## CdS (P3$_{1}$21)
PBEsol results
lattice constant c: 9.432 Å

## Ge5Si3 (P-4m2)
PET-OMat-S (machine-learned potential) results
mean lattice thermal conductivity at 300 K: 32.19 W/(m K)
lattice thermal conductivity across the c axis at 300 K: 36.59 W/(m K)
lattice thermal conductivity along the c axis at 300 K: 23.40 W/(m K)
mean lattice thermal conductivity at 300 K with a single isotope of each element: 35.39 W/(m K)

## Au$_{2}$CoO$_{2}$S$_{2}$Sr$_{2}$ (I4/mmm)
HISS results
remark: doubtful
computed band gap: 0.31 eV

## TiTaRuAl5 (P4/mmm)
rSCAN results
density of states within about 0.2 eV of the Fermi level: 0.620 states/eV per atom

## BBe$_{2}$F$_{2}$KO$_{3}$ (R32), -0.75% biaxial strain in the (10-10) plane
rMS-RPBEl results
volume: 12.9 Å³/atom
lab value: unstrained BBe2F2KO3 (R32): volume 11.78 Å³/atom (diffraction)

## AuCuPd$_{2}$Sc$_{2}$ (Amm2), on the lattice of Sc2Pd2AgAu
r2SCAN results
mean distance to the nearest neighbour: 2.800 Å
mean distance from the Cu site to its 10 nearest neighbours: 2.875 Å

## AgCo$_{3}$La$_{2}$Si$_{4}$ (C222)
PBEsol results
volume: 16.5 Å³/atom

## AlGa$_{2}$P$_{3}$ (P3m1)
HSE06 results
computed smallest direct gap: 2.891 eV

## BeCd$_{4}$Se$_{5}$ (I$\bar{4}$)
r2SCAN results
electron effective mass: 0.13 m_e

## Al$_{4}$In$_{2}$N$_{3}$P$_{3}$ (P3m1)
MACE-MPA-0 (machine-learned potential) results
shear modulus (Hill average): 39.97 GPa
Young's modulus (Hill average): 106.0 GPa
elastic constant C11: 153.8 GPa
elastic constant C12: 75.96 GPa
elastic constant C13: 67.76 GPa
elastic constant C33: 184.2 GPa

## Cs3F2Br (P-3m1)
PBEsol results
bulk modulus: 20 GPa

## EuMn$_{2}$P$_{2}$ (P$\bar{3}$m1), on the lattice of EuMn2As2
PBEsol results
remark: without LO-TO splitting
highest zone-center phonon: 359 cm-1

## InV$_{3}$ (Cmmm)
PBEsol results
volume: 15.0 Å³/atom

## LiNaO$_{4}$Se (F$\bar{4}$3m)
HSE06+BSE results
binding energy of the lowest direct exciton: 2.223 eV
refractive index at 589 nm with excitons: 1.584

## FNO (P2$_{1}$2$_{1}$2$_{1}$)
r²SCAN+D3(BJ) results
remark: doubtful: it relaxed to a cell whose proportions differ from the given one's by over 8%
computed band gap: 3.53 eV

## K$_{2}$NaNbSe$_{4}$ (I$\bar{4}$2m)
PBEsol results
hole mass (harmonic mean over directions): 0.790 m_e
shear modulus (Hill average): 3.99 GPa
Young's modulus (Hill average): 11.17 GPa
elastic constant C11: 39.66 GPa
elastic constant C12: 7.59 GPa

## Al$_{2}$Ga$_{3}$P$_{2}$Sb$_{3}$ (R3m), -0.5% biaxial strain in the (0001) plane
HSE06 results
lowest optical phonon at the zone centre (negative if imaginary): 38.64 cm⁻¹

## Ca2LaRuO6 (P-1)
MS-B86bl results
remark: not the ground state
magnetic moment: 0.30 μB/atom

## ZnInGaTe2S2 (P1)
HSE06 results
formation energy: -0.63 eV/atom

## ordered Hg$_{0.2}$Zn$_{0.8}$Te (I$\bar{4}$m2)
SCAN results
remark: doubtful: it includes the strain energy of another functional's geometry
formation energy: -0.40 eV/atom

## Ru$_{2}$VZn (P4/mmm), -1% uniaxial strain along [110]
PBEsol results
volume: 13.1 Å³/atom

## AlAsBi$_{2}$Ga$_{2}$ (P3m1)
PBEsol results
density of states within about 0.2 eV of the Fermi level: 0.104 states/eV per atom
shear modulus (Hill average): 23.41 GPa
Young's modulus (Hill average): 60.38 GPa
elastic constant C11: 80.68 GPa
elastic constant C12: 34.05 GPa
elastic constant C13: 27.23 GPa

## PdPtW (Cmcm), +1.2% biaxial strain in the (100) plane
r2SCAN results
density of states within about 0.2 eV of the Fermi level: 0.583 states/eV per atom
energy relative to the unstrained cell: 7.611 meV/atom
mean in-plane stress, positive in tension: 6.635 GPa

## Zn3Al (C2/m)
HSE06 results
formation energy: 0.04 eV/atom

## CoHfNiZr (Amm2)
r²SCAN+rVV10 results
density of states within about 0.2 eV of the Fermi level: 0.781 states/eV per atom
mean Fermi velocity: 2.980 10⁵ m/s

## Ru$_{2}$YZn$_{3}$ (Cmmm), on the lattice of YZn3Co2
PBEsol results
lowest optical phonon at the zone centre (negative if imaginary): 70.73 cm⁻¹

## S$_{4}$SnZn$_{2}$ (I$\bar{4}$), on the lattice of Zn2SnSe4
SevenNet-l3i5+D3(BJ) (machine-learned potential) results
remark: without LO-TO splitting
highest zone-center phonon: 308 cm-1

## At$_{4}$Cl$_{3}$FMg$_{4}$ (I$\bar{4}$2m)
rVV10 results
lowest optical phonon at the zone centre (negative if imaginary): -105.5 cm⁻¹

## Ge$_{2}$HfSn (P3m1)
HSE06 results
formation energy: 0.22 eV/atom

## BiSSbSeTe (Cm)
rVV10 results
formation energy: -0.31 eV/atom

## BeTe$_{4}$Zn$_{3}$ (R3m), +6.75% shear strain between [1-100] and [0001]
PBEsol results
remark: without LO-TO splitting
highest zone-center phonon: 466 cm-1

## Ag$_{2}$BaSn$_{2}$ (I4/mmm), -1.5% biaxial strain in the (100) plane
HSE06 results
computed band gap: 0.00 eV